Computed values

When Ba(OH)I (P63mc) is calculated with HSE06+D3, the calculated electronic band gap is 5.10 eV.
When Ag1 Te4 Y5 (I4/m) is calculated with DFT (r2SCAN), the calculated electronic band gap is 0.00 eV.
We ran G0W0 from HSE06 with spin-orbit coupling on spinel ZnSc2Se4 (start: HSE06) and found that its calculated electronic band gap is 1.57 eV. Experiment gives ZnSc2Se4 (Fd-3m) a band gap of 1.35 eV (powder, diffuse reflectance).
We ran DFT (r2SCAN) on Ni5 Os2 (C2/c) and found that its calculated electronic band gap is 0.00 eV.